Formula & Symmetry & Case & measured & Functional & Remark & Result \\
\hline
normal spinel magnesium gallate & - & -1% biaxial strain in the (001) plane & - & DFT-PBE & - & mean atomic volume 10.7 Å³ per atom \\
BaH$_{2}$Te$_{2}$Ti & Pmm2, orthorhombic & +2.25% biaxial strain in the (100) plane, other dimensions held & - & DFT-PBE & without LO-TO splitting & highest-frequency Γ mode without LO–TO splitting 1258 cm-1 \\
KLiO$_{6}$Ta$_{2}$ & R32, rhombohedral & - & - & DFT-PBE & - & lowest zone-center optical phonon frequency (negative if imaginary) -165.2 cm-1 \\
Ga$_{5}$InP$_{5}$Sb & P3m1, trigonal & - & - & DFT-PBE & - & calculated E$_{g}$ 0.00 eV \\
CuNi & P$\bar{6}$m2, hexagonal & - & - & LAK & doubtful: it includes the strain energy of another functional's geometry & total energy with respect to the CuPt structure type 15.14 meV/atom \\
orthorhombic Ca2Si & Pnma & -1% uniaxial strain along [010] & - & DFT-PBEsol & - & lowest zone-center optical phonon frequency (negative if imaginary) 94.94 cm-1 \\
Co$_{2}$NbScSn$_{2}$ & R3m, rhombohedral & - & - & DFT-PBEsol & - & formation energy per atom -0.33 eV per atom \\
zinc-blende GaN & F-43m & +1.5% uniaxial strain along [111] & unstrained GaN (F-43m): highest zone-centre phonon = 552 cm⁻¹ & DFT-PBE & without LO-TO splitting & highest-frequency Γ mode without LO–TO splitting 510 cm-1 \\
MgZnO2 & P3m1 & - & MgZnO2 (alloy, P63mc): band gap = 4.5 eV (film) & DFT-PBEsol & - & calculated E$_{g}$^dir 1.641 eV \\
PtS$_{2}$Se$_{2}$V & P$\bar{3}$m1, trigonal & - & - & revPBE & - & N(E) within ~0.2 eV of E$_{F}$ 0.335 states/eV per atom; near-E$_{F}$ spin polarization 63.36 %; max. atomic spin moment m$_{s}$ 1.227 μ_B \\
Sn4SiGe3 & P3m1 & +3.6% shear strain between [0001] and [11-20] & - & DFT-PBE & - & ⟨d$_{NN}$⟩ 2.610 Å; minimum first-shell distance around Sn 2.643 Å; first-shell Sn bond distance (max.) 2.863 Å \\
KLaO$_{6}$RuSn & F$\bar{4}$3m, cubic & - & - & vdW-DF-cx & - & N(E) within ~0.2 eV of E$_{F}$ 0.418 states/eV per atom; near-E$_{F}$ spin polarization -85.65 %; max. atomic spin moment m$_{s}$ 1.262 μ_B \\
GeSbSe & Pnna, orthorhombic & +0.75% biaxial strain in the (001) plane & - & PBE+D3(BJ) & - & first-shell Se bond distance (max.) 2.411 Å; strain perpendicular to the (001) plane -0.908 % \\
InGaCdO4 & R3m & - & - & WC & - & calculated E$_{g}$ 0.61 eV \\
CoNiRuSi$_{6}$ & P3m1, trigonal & -2.25% uniaxial strain along [0001], other dimensions held & - & vdW-DF-C09 & - & N(E) within ~0.2 eV of E$_{F}$ 0.355 states/eV per atom \\
Mn$_{2}$NiTe$_{4}$ & Fd$\bar{3}$m, cubic & - & - & SevenNet-l3i5 (machine-learned potential) & - & Hill shear modulus 17.96 GPa; E$_{Hill}$ 47.38 GPa; elastic stiffness constant C$_{11}$ 67.19 GPa; elastic stiffness constant C$_{12}$ 31.97 GPa; elastic stiffness constant C$_{44}$ 18.19 GPa \\